In experiments on Ta0.5Hf0.5C (alloy, rock salt, Fm-3m), the density is 13.6 g/cm³ (X-ray diffraction).
Task: estimate the PBEsol result for HfTaC2 (R3m, no. 160).
Answer: mass density 13.47 g/cc, average nearest-neighbour interatomic distance 2.234 angstrom, lattice parameter a 3.151 angstrom, c-axis length 16.50 angstrom and mean Hf-site bond distance (CN = 6) 2.334 angstrom

Q: What does r2SCAN give for CaFr2Te2 (Ibam, no. 72)?
A: The mass density is 4.700 g/cc, the average nearest-neighbour interatomic distance is 3.404 angstrom, the lattice parameter a is 8.501 angstrom, the unit cell dimension b is 15.78 angstrom, the c-axis length is 7.810 angstrom and the mean Ca-site bond distance (CN = 4) is 3.057 angstrom.

Experiment gives Mn2AlB2 (Cmmm) a = 2.92, b = 11.08, c = 2.89 Å (diffraction, on the paper's own axes).
Q: What does r2SCAN give for manganese aluminum boride MAB phase?
A: The mass density is 5.908 g/cc, the average nearest-neighbour interatomic distance is 1.994 angstrom, the lattice parameter a is 2.868 angstrom, the unit cell dimension b is 11.04 angstrom, the c-axis length is 2.813 angstrom and the mean Al-site bond distance (CN = 2) is 2.267 angstrom.

Measurements on Ni2Zr (Fd-3m) find a = 6.902 Å (polycrystal, powder XRD).
Task: estimate the r2SCAN result for Ni2Zr (Fd-3m, no. 227).
Answer: mass density 8.385 g/cc, average nearest-neighbour interatomic distance 2.585 angstrom, lattice parameter a 6.914 angstrom and mean Zr-site bond distance (CN = 16) 2.898 angstrom

Q: What does r2SCAN give for Rb2BaPtO4 (I-4m2)?
A: The mass density is 6.332 g/cc, the average nearest-neighbour interatomic distance is 2.263 angstrom, the lattice parameter a is 6.463 angstrom, the c-axis length is 7.124 angstrom and the average distance from the Rb site to its first coordination shell is 2.828 angstrom.

Q: What does r2SCAN give for LiIn2PS2 (I-4m2)?
A: The mass density is 3.870 g/cc, the average nearest-neighbour interatomic distance is 2.473 angstrom, the lattice parameter a is 4.072 angstrom, the c-axis length is 17.16 angstrom and the mean P-site bond distance (CN = 4) is 2.530 angstrom.

Task: estimate the r2SCAN result for ZnNaCs2F6 (Fm-3m, no. 225).
Answer: mass density 4.722 g/cc, average nearest-neighbour interatomic distance 2.232 angstrom, lattice parameter a 8.700 angstrom and mean Cs-site bond distance (CN = 12) 3.083 angstrom

Task: estimate the r2SCAN result for TiZn3 (P63/mmc).
Answer: mass density 7.029 g/cc, average nearest-neighbour interatomic distance 2.675 angstrom, lattice parameter a 5.569 angstrom, c-axis length 4.293 angstrom and mean Ti-site bond distance (CN = 12) 2.740 angstrom

Q: What does r2SCAN give for Pb2Ru (I4/mcm, no. 140)?
A: The mass density is 13.09 g/cc, the average nearest-neighbour interatomic distance is 2.886 angstrom, the lattice parameter a is 6.642 angstrom, the c-axis length is 5.931 angstrom and the mean Pb-site bond distance (CN = 15) is 3.346 angstrom.

Task: estimate the r2SCAN result for BeZn3SeTe3 (R3m).
Answer: mass density 5.368 g/cc, average nearest-neighbour interatomic distance 2.521 angstrom, lattice parameter a 4.178 angstrom, c-axis length 40.95 angstrom and mean Be-site bond distance (CN = 4) 2.472 angstrom

Q: What does PBEsol give for InZn2 (Cmcm, no. 63)?
A: The mass density is 7.587 g/cc, the average nearest-neighbour interatomic distance is 2.788 angstrom, the lattice parameter a is 4.073 angstrom, the c-axis length is 4.148 angstrom and the average distance from the Zn site to its first coordination shell is 3.021 angstrom.

Q: What does r2SCAN give for Ga4Re3MnSi4 (I4mm, no. 107)?
A: The mass density is 10.46 g/cc, the average nearest-neighbour interatomic distance is 2.528 angstrom, the lattice parameter a is 4.469 angstrom, the c-axis length is 15.98 angstrom, the average distance from Re to its 14 nearest neighbors is 2.773 angstrom and the average distance from Mn to its 14 nearest neighbors is 2.757 angstrom.

Q: What does r2SCAN give for PtPd3Ge4 (Pm, no. 6)?
A: The mass density is 10.30 g/cc, the average nearest-neighbour interatomic distance is 2.490 angstrom, the lattice parameter a is 5.756 angstrom, the unit cell dimension b is 3.617 angstrom, the c-axis length is 6.232 angstrom and the β (conventional cell) is 90.06 deg.

Task: estimate the r2SCAN result for HfCuZn6 (P4/mmm).
Answer: mass density 9.059 g/cc, average nearest-neighbour interatomic distance 2.633 angstrom, lattice parameter a 4.106 angstrom, c-axis length 6.897 angstrom and mean Hf-site bond distance (CN = 12) 2.825 angstrom

Task: estimate the r2SCAN result for NiMg2N2 (C2/m, no. 12).
Answer: mass density 3.741 g/cc, average nearest-neighbour interatomic distance 1.923 angstrom, lattice parameter a 10.41 angstrom, unit cell dimension b 4.103 angstrom, c-axis length 6.679 angstrom and β (conventional cell) 122.7 deg

Q: What does r2SCAN give for K5NCl2 (R-3m, no. 166)?
A: The mass density is 1.908 g/cc, the average nearest-neighbour interatomic distance is 2.955 angstrom, the lattice parameter a is 4.940 angstrom, the c-axis length is 34.63 angstrom and the average distance from the K site to its first coordination shell is 3.068 angstrom.

Task: estimate the r2SCAN result for SnTiBa2O6 (Fm-3m, no. 225).
Answer: mass density 6.655 g/cc, average nearest-neighbour interatomic distance 2.171 angstrom, lattice parameter a 8.124 angstrom and mean Ti-site bond distance (CN = 6) 1.983 angstrom

Q: What does r2SCAN give for Cu2AgAu (P2/m)?
A: The mass density is 12.21 g/cc, the average nearest-neighbour interatomic distance is 2.687 angstrom, the lattice parameter a is 4.589 angstrom, the unit cell dimension b is 2.810 angstrom, the c-axis length is 4.875 angstrom and the β (conventional cell) is 110.9 deg.

Task: estimate the r2SCAN result for AlNiTa (P-6m2, no. 187).
Answer: mass density 10.32 g/cc, average nearest-neighbour interatomic distance 2.533 angstrom, lattice parameter a 4.159 angstrom, c-axis length 2.864 angstrom and mean Al-site bond distance (CN = 3) 2.401 angstrom

Task: estimate the HSE06 result for TiMgCu2S2Se2 (Fmm2, no. 42).
Answer: mass density 4.080 g/cc, average nearest-neighbour interatomic distance 2.341 angstrom, lattice parameter a 7.943 angstrom, unit cell dimension b 7.964 angstrom, c-axis length 10.84 angstrom and mean Mg-site bond distance (CN = 4) 2.519 angstrom

Task: estimate the rev-vdW-DF2 result for TlYSe3 (R3m, no. 160).
Answer: mass density 6.028 g/cc, average nearest-neighbour interatomic distance 2.728 angstrom, lattice parameter a 4.201 angstrom, c-axis length 28.67 angstrom and mean Tl-site bond distance (CN = 4) 2.702 angstrom

Q: What does r2SCAN give for TlCu2BSe4 (I-4, no. 82)?
A: The mass density is 6.479 g/cc, the average nearest-neighbour interatomic distance is 2.252 angstrom, the lattice parameter a is 5.536 angstrom, the c-axis length is 11.01 angstrom, the average distance from B to its 4 nearest neighbors is 2.094 angstrom and the average distance from Tl to its 4 nearest neighbors is 2.677 angstrom.

Task: estimate the PBEsol result for Sr2Ba2As2O (I4/mmm, no. 139).
Answer: mass density 5.073 g/cc, average nearest-neighbour interatomic distance 2.820 angstrom, lattice parameter a 4.876 angstrom, c-axis length 16.96 angstrom and mean Sr-site bond distance (CN = 2) 2.438 angstrom

Q: What does r2SCAN give for InAlTe2 (I222, no. 23)?
A: The mass density is 5.279 g/cc, the average nearest-neighbour interatomic distance is 2.875 angstrom, the lattice parameter a is 6.937 angstrom, the unit cell dimension b is 8.419 angstrom, the c-axis length is 8.552 angstrom and the average distance from In to its 4 nearest neighbors is 3.164 angstrom.

Q: What does HSE06 give for Ag2GeTeO6 (R3, no. 146)?
A: The mass density is 6.538 g/cc, the average nearest-neighbour interatomic distance is 2.003 angstrom, the lattice parameter a is 5.117 angstrom, the c-axis length is 17.20 angstrom and the mean Ge-site bond distance (CN = 6) is 1.905 angstrom.

Task: estimate the r2SCAN result for SnPd2Mg (Fm-3m, no. 225).
Answer: mass density 8.841 g/cc, average nearest-neighbour interatomic distance 2.789 angstrom, lattice parameter a 6.442 angstrom and mean Mg-site bond distance (CN = 8) 2.789 angstrom

Q: What does r2SCAN give for InAlCdSeTe3 (P1, no. 1)?
A: The mass density is 5.186 g/cc, the average nearest-neighbour interatomic distance is 2.581 angstrom, the lattice parameter a is 6.130 angstrom, the unit cell dimension b is 6.164 angstrom, the c-axis length is 7.415 angstrom and the average distance from Al to its 4 nearest neighbors is 2.580 angstrom.

In experiments on unstrained Cd (hcp, P63/mmc), the density is 8.6 g/cm³ (298 K).
Q: What does r2SCAN give for hcp cadmium (P63/mmc, no. 194) (-1.5% uniaxial strain along [11-20])?
A: The mass density is 8.503 g/cc, the average nearest-neighbour interatomic distance is 2.932 angstrom and the shortest Cd–X distance (X in the first shell) is 2.932 angstrom.

Task: estimate the r2SCAN result for Al3Ru (Cmcm, no. 63).
Answer: mass density 5.050 g/cc, average nearest-neighbour interatomic distance 2.541 angstrom, lattice parameter a 3.063 angstrom, unit cell dimension b 9.414 angstrom, c-axis length 8.304 angstrom and mean Ru-site bond distance (CN = 9) 2.575 angstrom

Q: What does PBEsol give for TiSc2Se4 (Cmmm, no. 65)?
A: The mass density is 5.094 g/cc, the average nearest-neighbour interatomic distance is 2.628 angstrom, the lattice parameter a is 7.652 angstrom, the unit cell dimension b is 10.47 angstrom, the c-axis length is 3.692 angstrom and the mean Ti-site bond distance (CN = 6) is 2.628 angstrom.

Q: What does r2SCAN give for Y3MgO (Pm-3m, no. 221)?
A: The mass density is 4.511 g/cc, the average nearest-neighbour interatomic distance is 2.618 angstrom, the lattice parameter a is 4.835 angstrom and the mean Y-site bond distance (CN = 2) is 2.417 angstrom.

Task: estimate the r2SCAN result for Hg2Cd4S3TeSe2 (Cm, no. 8).
Answer: mass density 6.038 g/cc, average nearest-neighbour interatomic distance 2.588 angstrom, lattice parameter a 22.34 angstrom, unit cell dimension b 4.314 angstrom, c-axis length 7.036 angstrom and β (conventional cell) 90.09 deg